Computed values

Calculations on the (11-20) facet of ordered Ga0.5Al0.5N [P3m1] with r²SCAN yield a surface energy σ of 2.21 J m⁻². With r²SCAN, we obtain for the (331) facet of intermetallic LaAg2Cd [Fm-3m] a work function of 3.37 eV. Calculations on Ta4Nb3W [P4/mmm] with r²SCAN yield a bulk modulus B of 202 GPa. With r²SCAN, we obtain for the (011) facet of La2OS2 [P2_1/c] an E_vac − E_VBM of 5.13 eV. Calculations on Hg3BeS4 [I-42m] with HSE06 with spin-orbit coupling where it matters, at 300 K yield a hole density-of-states effective mass (HSE06) of 1.32 m_e. With r²SCAN, we obtain for the (100) facet of melilite-type Be2La2GeO7 a surface energy σ of 1.16 J m⁻². With r²SCAN, averaged at 300 K, over all directions, we obtain for CsTbS2 (cesium terbium sulfide) [P6_3/mmc] a direction-averaged hole mass of 1.28 m_e. With r²SCAN, we obtain for the (10-2) facet of ZrTa3N6 (zirconium tantalum nitride) [P2_1/m] a work function of 3.65 eV. With derived from a search for surface states (r²SCAN+rVV10), we obtain for MgHgCd2Se4 (magnesium mercury cadmium selenide) [I-42m] (remark: may differ on a face or cut of like energy) a bulk bandgap retention at the surface with a semilocal functional of 99 %. With r²SCAN, we obtain for a neutral vacancy on the N sublattice (VN) in Sc3ZnN (scandium zinc nitride) [Pm-3m] a vacancy-induced change in total magnetic moment of 0.00 μB. Calculations on ordered Zr0.2Ti0.8Be [P4/mmm] with r²SCAN yield a bulk modulus B of 126 GPa. Calculations on Al2SrSiO3N2 [P2_12_12_1] with a search for hops corrected in HSE06 (with a learned potential, which alone relaxed some or all structures) yield a lowest barrier to long-range interstitial Cu migration with the HSE06 hybrid functional of 1.132 eV. Calculations on the (210) facet of antiperovskite InNd3N [Pm-3m] with r²SCAN yield a surface energy σ of 1.26 J m⁻². Calculations on SrMgF4 [Cmc21] with r²SCAN+rVV10 yield a volume per atom of 13.1 Å³ per atom. In experiments on SrMgF4 (P21), the volume is 13.31 Å³/atom (298 K, diffraction). With r²SCAN, we obtain for V5Ge3 (vanadium germanide) [I4/mcm] a ρ_calc of 7.08 g cm⁻³, an E_hull (compound itself excluded from the hull) of -34 meV per atom, a cohesive energy of the solid of 4.80 eV atom⁻¹ and a total density of states (TDOS) at E_F of 0.34 per eV per atom. With r²SCAN, we obtain for Pb3TiO5 [Pmmn] a magnetic moment per atom of 0.00 μB/atom. Calculations on Sc7W12MoO48 [P1] with HSE yield a computed direct gap E_g^dir of 2.94 eV. With r²SCAN+U, we obtain for NaLi2MnO4 (sodium lithium manganese oxide) [Pmn2_1] a ρ_calc of 2.86 g cm⁻³ and an E_hull (compound itself excluded from the hull) of 46 meV per atom. Calculations on CaNi6Ge4 (calcium nickel germanide) [P-6m2] with r²SCAN yield a magnetic moment per atom of 0.00 μB/atom. With NEVPT2, we obtain for ordered Cd0.75Zn0.25S [P-43m] a Co²⁺ ⁴T_1(F) absorption band energy of 0.72 eV and an E(⁴T_1(P)) of Co²⁺ of 2.27 eV. With LDA against the same mixture relaxed again, we obtain for Cu2MgSiSe4 [Pmn21] (compare: mixture) a LDA energy relative to the mixture of competing phases of 22 meV per atom. Calculations on the (010) facet of Pb8In15GaO40 (lead indium gallium oxide) [Cm] with r²SCAN yield a surface energy σ of 0.81 J m⁻². With GGA-PBEsol, we obtain for Sr4Ir6O19 [I23] a bulk modulus B of 114 GPa. Calculations on the (130) surface of Ba7Al4Ge9 [Fmm2] with r²SCAN yield a surface energy σ of 0.65 J m⁻². With r²SCAN+rVV10, we obtain for LiSmSe2 (lithium samarium selenide) [I4_1/amd] a bulk modulus B of 51 GPa. With r²SCAN, we obtain for La3SnN2 (lanthanum tin nitride) [P6_3/mmc] a magnetic moment per atom of 0.00 μB/atom. With r²SCAN+rVV10, we obtain for the (130) facet of Tb6HgSe4 (terbium mercury selenide) [Cmcm] a work function of 3.11 eV. With r²SCAN+rVV10, we obtain for an O interstitial defect (O_i) in HgBiAs (mercury bismuth arsenide) [P3m1] a binding energy E_b of one inserted O atom of 1.18 eV, a V(host + one O atom) − V(host) of 17.0 Å3 and a change in total magnetic moment of the cell on adding one O atom of 0.00 μB. With r²SCAN, we obtain for Ru a heat of formation of 0.00 eV atom⁻¹. With r²SCAN, we obtain for the (310) facet of intermetallic RuCuBe2 [P4/mmm] a surface energy σ of 2.89 J m⁻². Calculations on Ca2GeO4 [Fd-3m] with r²SCAN+rVV10 yield a volume per atom of 12.8 Å³ per atom. In experiments on Ca2GeO4 (Pnma), the volume is 14.46 Å³/atom (295 K, diffraction). Calculations on a Si interstitial defect (Si_i) in Sr2RhO3 (strontium rhodium oxide) [Immm] with r²SCAN yield a V(host + one Si atom) − V(host) of 25.5 Å3 and a change in total magnetic moment of the cell on adding one Si atom of 2.67 μB.